1. In₃GaS₄ (I422, #97): PET-OMAD-S (machine-learned potential) enthalpy of formation -0.41 eV atom⁻¹
2. AgInCuSn (Pm, #6), at 1 GPa: SCAN density of states within about 0.2 eV of the Fermi energy 0.333 states/eV per atom
3. zirconium dioxide (ZrO₂) (Pca2₁, #29), +1% biaxial strain in the (001) plane: LDA (remark: doubtful) average electron effective mass 1.87 m0
4. tin (Sn) (R3̄, #148): WC (remark: doubtful: it includes the strain energy of another functional's geometry) ΔE vs. the cubic diamond phase 38.75 meV/atom
5. Al4SbAs3 (P-43m): SCAN (remark: without LO-TO splitting) top zone-centre optical mode 396 cm⁻¹
6. SnPbSi₂Ge₄ (I4̄, #82), +2% biaxial strain in the (001) plane: PBE mean atomic volume 26.8 Å3/atom
7. PbMg₃S₂Se₂ (Cmm2, #35), on the lattice of CdMg3S2Se2: PBEsol theoretical E_g^dir 1.654 eV
8. CaF2 (P4/mmm): HSE06@PBE theoretical energy band gap 7.82 eV; vs measured: CaF2 (fluorite, Fm-3m): band gap 12.0 eV
9. Mo₂Se₃Te (P3m1, #156): r2SCAN+rVV10 theoretical E_g^dir 0.849 eV; vs measured: Mo2Se3Te (alloy, P63/mmc): optical gap 1.42 eV (1 layer, photoluminescence peak)
10. Cr₆GaBi (P6̄m2, #187): r2SCAN+rVV10 theoretical energy band gap 0.00 eV
11. HfZr₄O₁₀ (R3̄m, #166), at 10 GPa: r2SCAN+D3(BJ)-ATM theoretical E_g^dir 4.372 eV
12. NaSr₂CBr (P4mm, #99), +1.5% uniaxial strain along [100]: SCAN density of states within about 0.2 eV of the Fermi energy 0.211 states/eV per atom
13. Co₅Pd (R32, #155): SevenNet-0 (machine-learned potential) lowest optical phonon frequency at Γ (imaginary shown as negative) 88.50 cm⁻¹
14. Ba2ZrTiO6 (P4/mmm): LDA cell parameter a 4.067 angstrom, c-axis lattice parameter 8.065 angstrom, crystallographic density D_x 6.345 g/cc, mean distance to the closest neighbouring atom 2.154 angstrom, minimum first-shell distance around Ti 1.922 angstrom, first-shell Ti bond distance (max.) 2.033 angstrom
15. NiAgAl₂ (R3m, #160), -3% biaxial strain in the (0001) plane: PBE mean atomic volume 14.5 Å3/atom
16. Hf₂TiNb₄N₇ (Imm2, #44), +1.12% shear strain between [100] and [001]: PET-MAD-S 1.6 (machine-learned potential) strain energy 0.839 meV/atom, shearing stress 2.190 GPa
17. Sn₅C₄Ge (R3m, #160), +1.5% biaxial strain in the (0001) plane: rev-vdW-DF2 strain along the (0001) plane normal -1.455 %
18. tin(IV) sulfide (SnS₂), isolated sheet, +3% biaxial strain in its plane: LDA theoretical E_g^dir 1.737 eV
19. PtNiO₄ (C2/m, #12), -3% biaxial strain in the (100) plane: PBE+D3(BJ) mean atomic volume 10.8 Å3/atom
20. SnGeSiS₆ (Cc, #9), at 2 GPa: LDA theoretical E_g^dir 1.655 eV
21. InGaS₂ (P6̄m2, #187): PBE+D3(BJ) mean atomic volume 23.7 Å3/atom
22. L10 MnIr (P4/mmm, #123): PBE magnetization M 0.00 μ_B/atom
23. TmLi₂In (Fm3̄m, #225): r2SCAN+rVV10 magnetization M 0.41 μ_B/atom
24. Te₂V₂O₉ (Fdd2, #43), +3% biaxial strain in the (001) plane: PBEsol strain energy 3.768 meV/atom, ⟨σ_∥⟩ (tension positive) 1.812 GPa